## PdPt3Ge2Si2 (Cc)
PET-OMAD-S (machine-learned potential) results
average volume per atom: 15.4 Å3/atom

## Pd2Al intermetallic (Pnma), (010)-oriented surface, thickness t = 6.2 Å
PBE results
E_surf: 1.56 J m-2

## magnesium zinc oxide Mg2Zn5O7 (R3m), point defect La_Mg (site 2 of 2), substituted fraction x = 1/6
PBE results
theoretical electronic gap between occupied and empty levels: 0.000 eV

## CoNiAl2 intermetallic (Pmc21)
EAM (force field) results
remark: doubtful: it relaxed to a cell whose proportions differ from the given one's by over 8%; without LO-TO splitting
highest optical phonon frequency at Γ: 428 cm^-1

## SnS2 (P42/nmc)
r2SCAN+D3(BJ)-ATM results
total (electronic + ionic) dielectric constant: 9.9
lab value: SnS2 (P-3m1): static permittivity 17.8 (in the basal plane, infrared reflectivity)

## m-GaTe, atomically thin sheet, 2 monolayers
LDA results
E_vac − E_VBM: 5.11 eV
lab value: GaTe (C2/m): ionisation energy 4.95 eV

## β-Sn3N4(0001) slab, thickness t = 8.7 Å
LAK results
theoretical electronic band gap: 0.29 eV
lab value: bulk Sn3N4 (γ, spinel, Fd-3m): band gap 1.55 eV

## ZrAsBr, point defect O_Br in a sheet, substituted fraction x = 1/12
LDA results
unit-cell edge length a: 3.700 Å
thickness d from the bottommost to the topmost atom: 3.322 Å
relative variation of the area per atom: -1.909 %

## tantalum tungsten molybdenum phosphide TaWMo2P4 (Amm2), neutral point defect v_Mo (site 1 of 2), 24-site supercell, all Δμ = 0 relative to the elemental phases
PET-OMat-S (machine-learned potential) results
E_form: 2.28 eV

## Zr2CoFeIn intermetallic (Cmmm)
PET-OMat-S (machine-learned potential) results
average volume per atom: 17.4 Å3/atom

## ordered Si0.5Sn0.5(10-10) slab (P63mc), H-terminated 7.3 Å slab
HSE06@PBE results
theoretical electronic band gap: 1.53 eV

## Ti2VN3 (I4/mmm), (001) surface, 18.8 Å film
PBEsol results
workfunction: 3.18 eV

## lutetium tantalum oxide LuTaO4 (P2/c)
r2SCAN0 results
theoretical electronic band gap: 7.09 eV

## indium gallium aluminum oxide InGa2AlO6 (R3)
r2SCAN+rVV10 results
effective mass of electrons: 0.27 m0

## Mo, point defect Ta_Mo, x_Ta = 6.25%
PBE results
unit-cell edge length a: 3.167 Å
average distance from the dopant site to its 8 nearest neighbors: 2.758 Å
change in average atomic volume: 0.826 %

## CsCl-type RuAl, neutral point defect v_Ru, Ru-rich limit, 32-atom supercell
AM05 results
remark: doubtful: it includes the strain energy of another functional's geometry
E_form: 1.81 eV

## KCuMnS2 (I-4m2), (100) surface, 7.8 Å film
PBEsol results
highest spin magnetic moment among all atomic sites: 4.143 Bohr magnetons

## Pt2Al3 intermetallic (P-3m1), point defect Ni_Pt, substituted fraction x = 1/12
PET-OMat-S (machine-learned potential) results
substitutional energy: 1.13 eV

## Hf2CN (P-1), Cl substituting for C, 1 in 8
r²SCAN results
unit-cell edge length a: 3.271 Å
b-axis lattice constant: 5.658 Å
length of lattice vector c: 5.663 Å
average distance from the dopant site to its 6 nearest neighbors: 2.532 Å
change in average atomic volume: 2.547 %

## ZrSnSe3S, atomically thin sheet
LDA results
workfunction: 6.18 eV

## rhodium platinum oxide RhPtO4 (Pmmm)
r²SCAN results
density of states within about 0.4 eV of the Fermi energy: 0.509 states/eV per atom

## BaAl4 intermetallic (I4/mmm), ε_biaxial = +1.5%, strain plane (001)
SCAN results
density of states within about 0.4 eV of the Fermi energy: 0.255 states/eV per atom

## HfZr3O8 (P-4m2), neutral Zr vacancy (site 1 of 2), 48-atom cell, from the pure elements
revPBE results
remark: doubtful: it includes the strain energy of another functional's geometry
E_form: 15.47 eV

## 1T-SnSe2 (P-3m1), sheet, 1 layer
HSEsol results
theoretical electronic band gap: 1.39 eV
lab value: bulk SnSe2 (P-3m1): band gap 1.2 eV (300 K, optical absorption)